Simulation summary

(001)-oriented triclinic Si$_{2}$Te surface (P$\bar{1}$, no. 2) / r2SCAN+U+rVV10 / E$_{surf}$: 0.21 J m-2
defect chalcopyrite zinc aluminum selenide / HSE06 / calculated minimum direct energy gap: 3.27 eV / calculated band gap in the presence of spin-orbit coupling: 3.14 eV / D$_{calc}$: 4.24 g/cc / energy above the convex hull of competing phases: -17 meV per atom [observed: band gap = 3.52 eV (at 13 K, by optical spectroscopy, on a single crystal), band gap = 3.52 eV (13 K, optical energy gap), density = 4.37 g/cm³ (chalcopyrite type)]
CsZnF4 (C2/c) / r2SCAN / V/N: 16.3 Å³/atom
monoclinic calcium metasilicate (P2$_{1}$/c, no. 14) / r2SCAN+rVV10 / E$_{form}$: -3.30 eV atom⁻¹ [observed: CaSiO3 (triclinic, P-1): formation enthalpy = -1635 kJ/mol]
cubic CsCu$_{3}$Te$_{3}$ (cesium copper telluride) (Pm$\bar{3}$n, no. 223) / r2SCAN / D$_{calc}$: 6.07 g/cc / energy above the convex hull of competing phases: -10 meV per atom / cohesion energy: 3.16 eV atom⁻¹ / Fermi-level density of states: 0.58 per eV per atom
WSiO5 (P4/n), pH: 7 / a Pourbaix diagram (r2SCAN, with tabulated energies of ions and oxides) / energy above the Pourbaix hull at pH = 7 and E = 1.23 V: 0.08 eV atom⁻¹ / mole fraction of constituent elements other than O and H leached or evolved as gas at 1.23 V, pH 7: 100 % / Pilling–Bedworth ratio for the O-containing solids formed at pH 7 and 1.23 V: 0.0
orthorhombic LaRh$_{2}$B$_{2}$ (lanthanum rhodium boride) (Fddd, no. 70) / r2SCAN / V/N: 15.1 Å³/atom
(101)-oriented tetragonal iron monoaluminide surface (P4/mmm, no. 123) / RPBE / DFT-RPBE adsorption energy E$_{ads}$ of O: -0.729 eV
(001)-oriented tetragonal germanium diselenide surface (P4$_{2}$/nmc, no. 137) / band alignment (HSE06, as a correction to r2SCAN+rVV10) / HSE06 barrier height min(Φ$_{e}$, Φ$_{h}$) from TiO$_{2}$ (rutile): -2.85 eV / HSE06 valence band offset E$_{v}$(rutile TiO$_{2}$) − E$_{v}$(material): -2.85 eV / ΔE$_{c}$ vs rutile TiO$_{2}$ (HSE06, most stable face): 0.61 eV
rhombohedral Bi$_{2}$TeS$_{2}$ (R3m, no. 160) / QSGW / minimum vertical gap E$_{g}$,dir in qsGW: 1.35 eV
orthorhombic Li$_{2}$CdGeO$_{4}$ (Pmn2$_{1}$, no. 31) / r2SCAN / self-trapped hole level depth: 2.15 eV / self-trapped hole (STH) binding energy: 0.66 eV
Al2SiTe (I-42d) / r2SCAN / D$_{calc}$: 3.30 g/cc / energy above the convex hull of competing phases: 36 meV per atom / cohesion energy: 3.73 eV atom⁻¹
tetragonal Ti$_{2}$Al$_{3}$ intermetallic (P4/m, no. 83) / r2SCAN / degree of elongation of the equilibrium particle shape: 1.11 / ECS flatness: 1 / surface energy weighted by Wulff facet area fractions: 1.819 J m-2 / ΔE$_{f}$ (5 nm particle): -0.224 eV atom⁻¹ / Wulff shape sphericity Ψ: 0.92
(111)-oriented beta-copper(II) pyrovanadate surface (C2/c, no. 15) / r2SCAN / E$_{surf}$: 0.62 J m-2
cubic RaHfO$_{3}$ (radium hafnium oxide) (Pm$\bar{3}$m, no. 221) / the study of doping limits (r2SCAN, against HSE06's band edges) / n-type Fermi-level pinning position below the conduction band edge: -0.28 eV / p-type Fermi level limit above E$_{v}$: 0.78 eV
brownmillerite Sr$_{2}$In$_{2}$O$_{5}$ / r2SCAN / V/N: 15.6 Å³/atom [observed: volume = 15.46 Å³/atom (diffraction)]
HfZn (Pm-3m) / r2SCAN+rVV10 / shear modulus: 57 GPa / Young modulus: 150 GPa
triclinic Pm$_{15}$SbSe$_{8}$O$_{48}$ (P1, no. 1) / r2SCAN / D$_{calc}$: 6.55 g/cc / energy above the convex hull of competing phases: 85 meV per atom
SrCaZn (Pnma) / r2SCAN / mean energy for a set of vacant lattice sites: 1.11 eV
Na3POS3 (Cmc21) / r2SCAN / calculated bandgap: 3.42 eV
monoclinic GaAl$_{3}$N$_{4}$ (gallium aluminum nitride) (Pm, no. 6), (001)-oriented surface / r2SCAN+rVV10 / E$_{surf}$: 2.37 J m-2
hexagonal Zr$_{3}$Nb$_{2}$Ga$_{3}$ intermetallic (P6$_{3}$/mcm, no. 193), (0001)-oriented surface / r2SCAN / E$_{vac}$ − E$_{F}$: 3.61 eV
Zn2Ga2O5 (P63/mmc) / r2SCAN / shear modulus: 54 GPa / Young modulus: 147 GPa
β′-molybdenum(VI) oxide (P2$_{1}$/c, no. 14), V$_\text{Mo}^{0}$, under molybdenum-rich conditions / r2SCAN+U / formation energy: 10.39 eV